First-principles data

MgSc₂AlO₅F (R3m)
functional: HSE06+D3
atomic volume: 11 Å^3/atom

Mg₂Hf₅O₁₂ (P1̄)
functional: r2SCAN meta-GGA
atomic volume: 12 Å^3/atom

Co₅MnAu₆O₁₂ (C2/m)
functional: HSE06 hybrid DFT
atomic volume: 11 Å^3/atom

2H-WSeS
functional: optB86b-vdW
atomic volume: 19 Å^3/atom

Bi23MoAs8Te24 (Cm)
functional: r²SCAN+rVV10
atomic volume: 33 Å^3/atom

rutile-type ZrO2 (P42/mnm)
functional: r²SCAN+rVV10
atomic volume: 13 Å^3/atom
lab value: ZrO2 (P21/c): volume = 11.73 Å³/atom (298 K, diffraction)

Lu₂PtGa (Fm3̄m)
functional: r2SCAN meta-GGA
atomic volume: 20 Å^3/atom

ScTi₂V₃Ga₃C₃ (Cmc2₁)
functional: r2SCAN meta-GGA
atomic volume: 13 Å^3/atom

Sc₈B₈N₃Cl (P3̄m1)
functional: r2SCAN meta-GGA
atomic volume: 12 Å^3/atom

Tb₇Cu₃Te₁₂ (P1)
functional: r²SCAN+rVV10
atomic volume: 31 Å^3/atom

YNiAl₂ (Cmcm)
functional: r²SCAN+rVV10
atomic volume: 18 Å^3/atom

NaAlI₄ (Pnma)
functional: r²SCAN+rVV10
atomic volume: 40 Å^3/atom
lab value: volume = 41.29 Å³/atom (diffraction)

Nb₄SiS₄ (Ibam), nonmagnetic calculation
functional: r2SCAN meta-GGA
atomic volume: 21 Å^3/atom

Tb₂MgNi₉Cu₃B₃ (R3̄m)
functional: r2SCAN meta-GGA
atomic volume: 12 Å^3/atom

MgHgSc2S4Cl2 (C2/m)
functional: HSEsol
atomic volume: 26 Å^3/atom

Mg4TeSe3 (P-6m2)
functional: r2SCAN meta-GGA
atomic volume: 22 Å^3/atom

TiO₂ (Imma)
functional: r²SCAN+U
atomic volume: 17 Å^3/atom
lab value: TiO2 (P42/mnm): volume = 10.39 Å³/atom (300 K, diffraction)

Li₉W₁₁N₂₀ (C2/m)
functional: r2SCAN meta-GGA
atomic volume: 9 Å^3/atom

Ba₂Nb₂O₇ (Cmc2₁)
functional: r²SCAN+rVV10
atomic volume: 15 Å^3/atom

Ba₁₆CaPt₇O₂₄ (Amm2)
functional: HSE06 hybrid DFT
atomic volume: 18 Å^3/atom

BiNb₇Mo₄O₃₂ (P1)
functional: HSE06 hybrid DFT
atomic volume: 14 Å^3/atom

NaSc5Ir4Ag2 (I4/mmm)
functional: r2SCAN meta-GGA
atomic volume: 18 Å^3/atom

Fe₃Pt (P4/mmm)
functional: r2SCAN meta-GGA
atomic volume: 13 Å^3/atom
lab value: Fe3Pt (Pm-3m): volume = 12.97 Å³/atom (diffraction)

ZrSiO (P4/nmm)
functional: GGA-PBEsol
atomic volume: 13 Å^3/atom

ZnSnN2 (P-4m2)
functional: r2SCAN meta-GGA
atomic volume: 13 Å^3/atom

ScIn2TaO6 (P312)
functional: r2SCAN meta-GGA
atomic volume: 17 Å^3/atom

Ba3SiO5 (I4/mcm)
functional: r²SCAN+rVV10
atomic volume: 16 Å^3/atom
lab value: volume = 16.62 Å³/atom (diffraction)

CaMg₁₅Ge₁₆AsN₃₁ (P1)
functional: r2SCAN meta-GGA
atomic volume: 12 Å^3/atom

NdCoSi2 (Cmcm)
functional: r2SCAN meta-GGA
atomic volume: 17 Å^3/atom

CrB-type TaB
functional: r2SCAN meta-GGA
atomic volume: 11 Å^3/atom
lab value: volume = 11.21 Å³/atom (diffraction)

Zn47Cr15Sn2N64 (Cm)
functional: r2SCAN meta-GGA
atomic volume: 11 Å^3/atom

Sc₈ThGe₂S₈ (P2/m)
functional: r2SCAN meta-GGA
atomic volume: 20 Å^3/atom